Computed values

formula, symmetry, system, method, remark, result, measured
YZnPO, R-3m, -, r²SCAN, -, net magnetic moment μ 0.00 μB per atom, -
B2 HfRh, -, -, PBEsol, -, theoretical E_gap 0.00 eV, "HfRh (phase not stated): band gap 0 eV (a metal, no gap)"
Ag2FeF6, P42/m, -, r²SCAN+U, -, lattice mismatch strain on Fe(001) (best symmetry-preserving match) 0.1 %, -
Cr2O, C222, -, r²SCAN, -, mass density 5.58 g/cm3; energy above the lowest-energy combination of other phases 232 meV/atom; cohesive energy 4.38 eV per atom, -
Mn5Ni8Cu3Ga4, I4mm, transition: Curie, "PBE force theorem, mean field", -, MFA Curie temperature from force-theorem Jij 723 K, -
CuCo3SnSe5, P-4m2, -, r²SCAN, -, cell volume per atom 23.0 Å3/atom, -
zincblende manganese monoselenide, -, -, r²SCAN, -, mass density 4.46 g/cm3; energy above the lowest-energy combination of other phases -204 meV/atom; cohesive energy 3.82 eV per atom, "MnSe (Fm-3m): density 5.59 g/cm³; MnSe (α, Fm-3m): cohesive energy 697.5 kJ/mol (298 K, mass spectrometry)"
Sr2CoO3, P42/mcm, -, r²SCAN, -, mass density 4.80 g/cm3; energy above the lowest-energy combination of other phases 175 meV/atom; cohesive energy 5.02 eV per atom, -
K6MoO3(SO4)F4, P3m1, -, HSE06, -, theoretical E_gap 5.02 eV, -
CuNi3O4, P4/mmm, -, r²SCAN, -, cell volume per atom 9.1 Å3/atom, -
DyNi4B, P6/mmm, -, r²SCAN, 4f moments left out, net magnetic moment μ 0.00 μB per atom, saturation moment per atom 1.37 μB
MnFe6PtN2, Fm-3m, -, r²SCAN, -, lattice mismatch strain on Si(001) (best symmetry-preserving match) 0.4 %; smallest commensurate supercell area on Si(001) with at most 2% strain 30 Å²; epitaxial strain on Si(001) (best simple symmetry-preserving lattice match) 0.4 %; lattice mismatch strain with Si(001) at the best simple match 0.4 %, -
BaFeO2F, P4/mmm, -, r²SCAN, -, mass density 6.15 g/cm3; energy above the lowest-energy combination of other phases 127 meV/atom; cohesive energy 5.29 eV per atom, -
CsCaBi, P4/nmm, -, r²SCAN, -, net magnetic moment μ 0.00 μB per atom, -
YSeF, P4/nmm, -, r²SCAN, -, net magnetic moment μ 0.00 μB per atom, -
RbSrAs, P4/nmm, -, r²SCAN, -, formation enthalpy -0.97 eV per atom, -
lithium metahafnate, C2/m, -, r²SCAN, -, net magnetic moment μ 0.00 μB per atom, -
CrVO3, P21/m, -, r²SCAN+U, -, cell volume per atom 9.9 Å3/atom, -
cubic LaAlO3, Pm-3m, -, r²SCAN, -, electronic part of the relative permittivity at the r²SCAN level 4.45, LaAlO3 (phase not stated): electronic permittivity 4
manganese silicon nitride, Pna21, -, r²SCAN, -, mass density 4.31 g/cm3; cohesive energy 5.41 eV per atom, "density 4.22 g/cm³ (β-NaFeO2 type, directly measured, not X-ray)"
T′-phase lanthanum copper oxide, -, -, r²SCAN, -, cell volume per atom 14.4 Å3/atom, La2CuO4 (Cmce): volume 13.58 Å³/atom (diffraction)
RaFe2AsP, I4mm, -, PBE, -, mass density 7.48 g/cm3; cohesive energy 4.14 eV per atom; total DOS at the Fermi energy 0.46 per eV per atom, -
K6BeMoO4F6, R3m, -, r²SCAN, -, theoretical E_gap 5.42 eV, -
Cs2Mn3Te4, Ibam, -, r²SCAN, -, cell volume per atom 36.0 Å3/atom, "volume 35.18 Å³/atom (108 K, diffraction)"
Mg2NiCo2Se5, P-4m2, -, r²SCAN, -, net magnetic moment μ 0.80 μB per atom, -
Fe3AlO6, R32, -, PBE+U, -, maximum local moment m_max 3.81 μ_B; Js 0.00 T; E(lowest non-FM order) − E(FM) -262 meV per magnetic atom, -
K3Mn2Cl7, I4/mmm, -, r²SCAN+U, -, net magnetic moment μ 0.00 μB per atom, -
BaSrAlO2(BO3), P4bm, -, r²SCAN, -, lattice mismatch strain on Si(001) (best symmetry-preserving match) 1.8 %; smallest commensurate supercell area on Si(001) with at most 2% strain 30 Å²; epitaxial strain on Si(001) (best simple symmetry-preserving lattice match) 1.8 %; lattice mismatch strain with Si(001) at the best simple match 1.8 %, -
ferric fluoride, P-31c, -, r²SCAN+U, -, cell volume per atom 12.0 Å3/atom, FeF3 (R-3c): volume 12.98 Å³/atom (diffraction)
NaMgFeAs2, P3m1, -, r²SCAN, -, mass density 3.81 g/cm3; energy above the lowest-energy combination of other phases 107 meV/atom; cohesive energy 3.05 eV per atom, -
SrSiO3, I-4, -, r²SCAN, -, mass density 3.60 g/cm3; cohesive energy 6.09 eV per atom, SrSiO3 (hexagonal SrSiO3): density 3.65 g/cm³ (single crystal)
scheelite strontium tungsten oxide, I41/a, -, r²SCAN, -, formation enthalpy -2.89 eV per atom, formation enthalpy -398.3 kcal/mol (298 K)